First-principles data

HgB2SnO6 in R-3, neutral missing B atom (VB), 40-atom supercell | DD-RSH-CAM (remark: doubtful) | computed widest gap near the Fermi level 4.396 eV
Ag2HgSiS4 in Pmn2_1 | LDA | computed widest gap near the Fermi level 0.364 eV | computed gap between filled and empty levels 0.364 eV
HgAsP in P3m1 | mTASK | computed widest gap near the Fermi level 1.288 eV | computed gap between filled and empty levels 1.288 eV
HfAuAl in F-43m | HSE06 | computed widest gap near the Fermi level 0.930 eV | computed gap between filled and empty levels 0.930 eV
cesium monouranate (Cs2UO4) in Cmmm | PBE0 | computed widest gap near the Fermi level 4.683 eV | computed gap between filled and empty levels 4.683 eV
MgZnSnO4 in Cm, S substituting for O (site 5 of 6), 1 in 16 | revM11 (remark: doubtful) | computed widest gap near the Fermi level 6.949 eV
ScAs3S6 in P21/m, Si substituting for As (site 3 of 3), 1 in 12 | B1WC (remark: doubtful) | computed widest gap near the Fermi level 0.698 eV
Mg6TiO8 in Fm-3m | WC | computed widest gap near the Fermi level 3.647 eV | computed gap between filled and empty levels 3.647 eV
Ga6AlAs4Sb3 in Cm | B3LYP | computed widest gap near the Fermi level 0.376 eV | computed gap between filled and empty levels 0.376 eV
ordered Mg0.25Hg0.75Se in I-42m | HSE06 | computed widest gap near the Fermi level 0.772 eV | computed gap between filled and empty levels 0.772 eV
SnPtO4 in I4_1md, N replacing O (NO) (next to 1 Pt and 2 Sn), sublattice concentration 1/16 | r²SCAN (remark: doubtful: the cell isn't fully relaxed) | computed widest gap near the Fermi level 1.052 eV | computed gap between filled and empty levels 1.052 eV
LiAgAl2Se4 in I-42m | HSE06 | computed widest gap near the Fermi level 2.560 eV | computed gap between filled and empty levels 2.560 eV
Ag2CdSiS4 in Pmn2_1, Co replacing Cd (CoCd), sublattice concentration 1/4 | HSE06 | computed widest gap near the Fermi level 2.259 eV | computed gap between filled and empty levels 2.259 eV | net spin moment of the cell 3 μB | largest spin moment on one atom 2.605 μB [lab value: undoped Ag2CdSiS4 (Pmn21): band gap = 2.56 eV (powder, diffuse reflectance)]
rhombohedral lanthanum aluminum oxide, Ti replacing La (TiLa), sublattice concentration 1/8 | HSE06 (remark: doubtful) | computed widest gap near the Fermi level 2.997 eV [lab value: undoped LaAlO3 (perovskite, R-3c): band gap = 5.6 eV]
CuInAl4O8 in F-43m, neutral F at an interstitial site (F_i), 28-atom supercell | SOGGA11-X (remark: doubtful) | computed widest gap near the Fermi level 4.158 eV | computed gap between filled and empty levels 4.158 eV
orthorhombic gadolinium orthoaluminate, Cd replacing Al (CdAl), sublattice concentration 1/8 | r²SCAN | computed widest gap near the Fermi level 4.232 eV | computed gap between filled and empty levels 0.065 eV [lab value: undoped GdAlO3 (Pnma): optical gap = 7.08 eV (host exciton energy)]